Q: What does PBEsol give for AlCuNiZr (P63mc)?
A: The density of electronic states g(E) within roughly 0.2 eV on either side of the Fermi level is 0.596 states/eV per atom, the isotropic shear modulus μ (Hill approximation) is 69.50 GPa, the Young's modulus E in the Hill approximation is 180.8 GPa, the elastic modulus C11 is 255.8 GPa, the elastic modulus C12 is 108.7 GPa and the elastic modulus C13 is 94.34 GPa.

Q: What does PBEsol give for FeY3Sb (Pm-3m)?
A: The B_0 is 57 GPa.

Q: What does PBEsol give for NiCoP (P4/nmm) (remark: doubtful: the average over energy may be far from the value at the Fermi level itself, and can even change the other way)?
A: The density of electronic states g(E) within roughly 0.4 eV on either side of the Fermi level is 0.360 states/eV per atom.

Q: What does PBEsol give for Zn2Cd2Se3Te (Pm)?
A: The B_0 is 52 GPa.

Task: estimate the r2SCAN+D4 result for LaO (I-43m).
Answer: mean atomic volume 26 A^3/atom

Task: estimate the PBEsol+DMFT result for MoWTaHf (Cmm2).
Answer: long-time d-shell moment in the paramagnet (maximum over sites) 0.082 Bohr magnetons, max. instantaneous d moment 1.751 Bohr magnetons and quasiparticle mass renormalization 1.024

Q: What does PBEsol give for Sr3S2Te (P-3m1)?
A: The lowest zone-centre optic mode frequency (negative when imaginary) is 76.90 cm-1, the direction-averaged optical dielectric constant is 5.469, the κ_l,avg (300 K) is 3.956 W/(m K), the κ_L (⊥ c, 300 K) is 3.823 W/(m K), the c-axis κ_lat at 300 K is 4.221 W/(m K) and the isotropic average of the lattice thermal conductivity tensor at 300 K in the absence of isotopic disorder is 4.001 W/(m K).

Task: estimate the HSE06 result for Ga4Mn (Im-3m) (at 8 GPa).
Answer: computed band gap 0.0 eV
Experimentally, Ga4Mn (Im-3m) at ambient pressure has a band gap of 0 eV (a metal, no gap).

Task: estimate the PBEsol result for Ru3Mo2Ti (P4/mmm).
Answer: elastic modulus C33 386.7 GPa, elastic modulus C44 118.7 GPa, Poisson's ratio (Voigt–Reuss–Hill average) 0.327, polycrystalline longitudinal sound velocity 6.345 km/s, transverse sound velocity v_t of the polycrystalline aggregate 3.220 km/s and θ_D from elastic constants 442.6 K

Q: What does HSE06 give for AlB2-type ScB2 (+3% uniaxial strain along [0001], other dimensions held)?
A: The density of electronic states g(E) within roughly 0.2 eV on either side of the Fermi level is 0.236 states/eV per atom, the mean carrier speed at the Fermi energy is 7.237 10⁵ m/s, the strain energy per atom is 11.08 meV per atom and the applied uniaxial stress (σ > 0 for tension) is 11.59 GPa.

Task: estimate the HSE06 result for GaZrSc2C (P4/mmm).
Answer: elastic modulus C33 316.8 GPa, elastic modulus C44 88.75 GPa, Poisson's ratio (Voigt–Reuss–Hill average) 0.177, polycrystalline longitudinal sound velocity 7.233 km/s, transverse sound velocity v_t of the polycrystalline aggregate 4.533 km/s and θ_D from elastic constants 569.5 K

Q: What does LDA give for MgCdPt2In2 (P-4m2) (+2% biaxial strain in the (001) plane, other dimensions held)?
A: The computed band gap is 0.0 eV.

Task: estimate the PET-MAD-S 1.6+D3(BJ) (machine-learned potential) result for MgIn2GeN4 (I-42m).
Answer: isotropic shear modulus μ (Hill approximation) 72.23 GPa, Young's modulus E in the Hill approximation 186.4 GPa, elastic modulus C11 208.4 GPa, elastic modulus C12 112.7 GPa, elastic modulus C13 124.9 GPa and elastic modulus C33 191.3 GPa

Q: What does HSE06+D3(BJ) give for Sn3NbSe8 (P2/m)?
A: The computed band gap is 0.0 eV.

Q: What does r2SCAN give for Ga2Ru4Sc3Hf3 (I4/mmm)?
A: The density of electronic states g(E) within roughly 0.4 eV on either side of the Fermi level is 0.280 states/eV per atom, the ω_max(Γ) of the simulation cell is 291.0 cm-1 and the mixing energy relative to Sc3Ru2Ga and Hf3Ru2Ga in the P4/mmm structure is -63.05 meV per atom.

Q: What does PBEsol give for VYOSe2 (C2/m) (at 5 GPa)?
A: The lowest zone-centre optic mode frequency (negative when imaginary) is 85.07 cm-1.